Simulation summary

In the lab, SnHgRb2Te4 (I-42m) shows a volume of 35.31 Å³/atom (100 K, diffraction).
Q: What does r2SCAN meta-GGA give for tetragonal SnHgRb<sub>2</sub>Te<sub>4</sub> (I-42m, no. 121)?
A: The volume is 37 Å³/atom.

Q: What does r2SCAN+rVV10 give for orthorhombic ScPrS<sub>3</sub> (Pnma, no. 62)?
A: The volume is 22 Å³/atom.

Q: What does HSE06 hybrid DFT give for rhombohedral WBi<sub>6</sub>O<sub>12</sub> (R-3, no. 148)?
A: The volume is 16 Å³/atom.

Task: estimate the r2SCAN+rVV10 result for cubic AlIn<sub>7</sub>Sb<sub>8</sub> (F-43m, no. 216).
Answer: volume 34 Å³/atom